r²SCAN+D4 run on AsPS2Br4 in P1 finished: cell volume per atom = 33.1 Å³ per atom
r²SCAN+rVV10 run on Cs3Sb in Pm-3m finished: cell volume per atom = 108.6 Å³ per atom
r²SCAN+rVV10 run on ZrUO4Cl2 in Amm2 finished: cell volume per atom = 17.9 Å³ per atom
r²SCAN+rVV10 run on copper tetracyanonickelate (CuNi(CN)4) in Cmcm finished: cell volume per atom = 14.5 Å³ per atom
DFT-PBE run on GaNaS2 in Pna2_1 finished: cell volume per atom = 24.1 Å³ per atom
r²SCAN+rVV10 run on NiNa2F4 in Cmmm finished: cell volume per atom = 13.1 Å³ per atom
DFT-r2SCAN run on CaFe2O4-type Gd2BaO4 finished: cell volume per atom = 16.1 Å³ per atom
r²SCAN+rVV10 run on MnNi6Ge in P4/mmm finished: cell volume per atom = 11.0 Å³ per atom
r²SCANh run on Ba3HfSnS7 in P63 finished: cell volume per atom = 29.7 Å³ per atom
r²SCAN+U run on Fe3CoO6 in C2 finished: cell volume per atom = 10.0 Å³ per atom
DFT-PBE run on InPtSc in P-62m finished: cell volume per atom = 19.8 Å³ per atom
HSEsol run on Cu3Na2KP2 in R-3m finished: cell volume per atom = 19.4 Å³ per atom
DFT-PBE run on FeRb3S3 in P-62m finished: cell volume per atom = 33.7 Å³ per atom
DFT-PBE run on LiBO in Imma finished: cell volume per atom = 7.6 Å³ per atom
DFT-HSE06 run on RbCs2AsF6 in Fm-3m finished: cell volume per atom = 21.5 Å³ per atom
r²SCAN+U run on Co4O11P2 in P-1 finished: cell volume per atom = 9.8 Å³ per atom
r²SCAN+U run on Fr2CoO3 in C2/m finished: cell volume per atom = 23.6 Å³ per atom
DFT-r2SCAN run on U3BC3 in P4/mmm finished: cell volume per atom = 14.2 Å³ per atom
r²SCANh run on ThNH in F-43m finished: cell volume per atom = 14.6 Å³ per atom
DFT-r2SCAN run on LaOs2Si2 in I4/mmm, no spin finished: cell volume per atom = 18.0 Å³ per atom
r²SCAN+rVV10 run on BeFeV2P2 in P-4m2 finished: cell volume per atom = 10.9 Å³ per atom
DFT-r2SCAN run on Mn2SnO6 in P42/mnm finished: cell volume per atom = 10.1 Å³ per atom
DFT-HSE06 run on lithium metaborate (LiBO2) in I-42d finished: cell volume per atom = 7.1 Å³ per atom [experiment: LiBO2 (P21/c): volume = 9.26 Å³/atom (diffraction)]
DFT-PBE run on Ni7Li in Fm-3m finished: cell volume per atom = 10.8 Å³ per atom